Simulation summary

NiIr [R-3m] by r²SCAN (remark: the magnetic order is undecided) -> maximum magnetic moment on an individual atom 0.89 Bohr magnetons, volume magnetization μ_0M 0.59 T, Fermi-level spin polarization magnitude 18 %, min(E_non-FM) − E_FM 3 meV per magnetic atom
GeV2S5 [P-4m2] by r²SCAN+rVV10 -> maximum magnetic moment on an individual atom 1.71 Bohr magnetons, volume magnetization μ_0M 0.00 T, min(E_non-FM) − E_FM -23 meV per magnetic atom
V2MoO4 [P4122] by r²SCAN+U -> maximum magnetic moment on an individual atom 2.12 Bohr magnetons, volume magnetization μ_0M 0.29 T, min(E_non-FM) − E_FM -157 meV per magnetic atom
La2NiMnO6 [C2] by r²SCAN+U -> maximum magnetic moment on an individual atom 2.73 Bohr magnetons, volume magnetization μ_0M 0.00 T, min(E_non-FM) − E_FM -26 meV per magnetic atom; vs experiment: La2NiMnO6 (cation-ordered double perovskite, P21/c): saturation moment per atom 0.45 μB (powder, 5 K, magnetometry); La2NiMnO6 (double perovskite): ordered moment 3 μB (ceramic, for Mn, neutron diffraction)
CoBi3 [P21/c] by r²SCAN+rVV10 -> maximum magnetic moment on an individual atom 0.61 Bohr magnetons, volume magnetization μ_0M 0.00 T, Fermi-level spin polarization magnitude 0.00 %, min(E_non-FM) − E_FM -5 meV per magnetic atom
Li5Fe3O8 [C2/m] by r²SCAN+U -> maximum magnetic moment on an individual atom 3.94 Bohr magnetons, volume magnetization μ_0M 0.00 T, min(E_non-FM) − E_FM -15 meV per magnetic atom
DyCoGe [Pnma] by r²SCAN (remark: 4f moments left out) -> maximum magnetic moment on an individual atom 1.32 Bohr magnetons, volume magnetization μ_0M 0.00 T, Fermi-level spin polarization magnitude 0.00 %, min(E_non-FM) − E_FM -68 meV per magnetic atom
Cr2InAs3 [P-6m2] by r²SCAN+rVV10 -> maximum magnetic moment on an individual atom 3.03 Bohr magnetons, volume magnetization μ_0M 0.00 T, Fermi-level spin polarization magnitude 0.00 %, min(E_non-FM) − E_FM -94 meV per magnetic atom
Mo2CoNiPt3 [Cm] by r²SCAN (remark: the magnetic order is undecided) -> maximum magnetic moment on an individual atom 1.80 Bohr magnetons, volume magnetization μ_0M 0.00 T, Fermi-level spin polarization magnitude 0.00 %, min(E_non-FM) − E_FM -3 meV per magnetic atom
NbMoMn3P5 [Pmn21] by r²SCAN+rVV10 (remark: the magnetic order is undecided) -> maximum magnetic moment on an individual atom 2.79 Bohr magnetons, volume magnetization μ_0M 0.23 T, Fermi-level spin polarization magnitude 1 %, min(E_non-FM) − E_FM -1 meV per magnetic atom
Mn3N4 [P-3m1] by r²SCAN+rVV10 (remark: the magnetic order is undecided) -> maximum magnetic moment on an individual atom 2.68 Bohr magnetons, volume magnetization μ_0M 0.48 T, Fermi-level spin polarization magnitude 7 %, min(E_non-FM) − E_FM -11 meV per magnetic atom
Fe10V9O30 [P1] by r²SCAN+U -> maximum magnetic moment on an individual atom 3.90 Bohr magnetons, volume magnetization μ_0M 0.81 T, min(E_non-FM) − E_FM -106 meV per magnetic atom
BaBiCuF7 [Pna21] by r²SCAN -> maximum magnetic moment on an individual atom 0.75 Bohr magnetons, volume magnetization μ_0M 0.00 T, min(E_non-FM) − E_FM -16 meV per magnetic atom
FeGa2Al [P42/mnm] by r²SCAN -> maximum magnetic moment on an individual atom 0.59 Bohr magnetons, volume magnetization μ_0M 0.00 T, min(E_non-FM) − E_FM -2 meV per magnetic atom
full-Heusler Rh2MnGe by r²SCAN -> maximum magnetic moment on an individual atom 3.87 Bohr magnetons, volume magnetization μ_0M 1.06 T, Fermi-level spin polarization magnitude 83 %, min(E_non-FM) − E_FM 145 meV per magnetic atom; vs experiment: saturation moment per atom 1.155 μB (saturation magnetisation)
MnTc3O8 [P2] by r²SCAN -> maximum magnetic moment on an individual atom 2.49 Bohr magnetons, volume magnetization μ_0M 0.00 T